First-principles data

* seligmannite (PbCuAsS3): r2SCAN+rVV10 average volume per atom 22 Å^3/atom [lab value: volume = 22.49 Å³/atom (diffraction)]